DFT results

compound, symmetry, case, theory, remark, calculated energy gap [eV], experiment
C15 Cr2Nb, -, under uniaxial strain of +1.2% in the [110] direction, HSE06 hybrid DFT, -, 0.00, -
HfO8Sn3, P-4m2, under uniaxial strain of -1% in the [001] direction, DD-r²SCANH, -, 5.28, -
GdIr3Pt2, P6/mmm, -, TM, -, 0.00, -
AlCdSbSe, R3m, (0001) in-plane biaxial strain of -2%, GW (G0W0@HSE06), -, 1.53, -
Ta2Ti3Ge, R-3m, on the lattice of Ta2V3Ge, r²SCAN+SOC, -, 0.00, -
calcium difluoride (CaF2), Fm-3m, -, r2SCAN meta-GGA, -, 7.98, band gap 12.1 eV (bulk)
orthorhombic osmium diboride, Pmmn, -, rMS-RPBEl, -, 0.00, "band gap 0 eV (orthorhombic, metallic, no gap)"
BeHgS2, Pmc21, -, r²SCAN+D4, -, 1.54, -
monoclinic diarsenic triselenide, -, under uniaxial strain of -2% in the [001] direction, HSE06+D3(BJ), -, 1.60, unstrained As2Se3 (P21/c): band gap 1.85 eV
CaMgPd2Zn, I-4m2, -, DFT-LDA, -, 0.00, -
AsBaCu2P, I4mm, same cell size and shape as BaRh2AsP, r2SCAN meta-GGA, -, 0.00, -
Pb4SSe2Te, P4/mmm, "+1% biaxial strain parallel to (001), zero out-of-plane strain", ωB97X, -, 4.33, -
SSeSn, P-3m1, -, DFT-LDA, -, 0.59, "SSeSn (alloy, P-3m1): band gap 1.59 eV (nanostructure, diffuse reflectance)"
HgMgP4Sn2, I-4, under uniaxial strain of +1.6% in the [001] direction, GGA-PBEsol, -, 0.49, -
As2AuCs4Cu, C2/m, under uniaxial strain of +0.75% in the [100] direction, HSE06 hybrid DFT, -, 1.60, -
B2Al2NP3, C2, -, GGA-PBEsol, doubtful: the gap is so narrow that the bands may be crossed or inverted, 0.02, -
PdV, P4/mmm, -, rMS-RPBEl, -, 0.00, -
B1 magnesium selenide, -, at 6 GPa, HSE06 hybrid DFT, -, 2.80, "MgSe (zinc blende, F-43m) at ambient pressure: band gap 4.05 eV (300 K)"
InIrMgZr, F-43m, (001) in-plane biaxial strain of -1.5%, HSE06 hybrid DFT, -, 1.09, -
Mo2SSeTe2, R3m, (0001) in-plane biaxial strain of +2.4%, HSE06 hybrid DFT, -, 0.46, -
Ir7Ta, Fm-3m, -, GGA-PBEsol, -, 0.00, -
ordered Mg0.5Zn0.5Te, Pmc21, (100) in-plane biaxial strain of +2.4%, GGA-PBEsol, -, 1.36, -
Ag2GeMgS2Te2, Fmm2, -, BEEF-vdW, -, 0.00, -
BSi2As, I-42d, +1.5% biaxial strain in the (001) plane, evGW0@r²SCAN, -, 0.64, -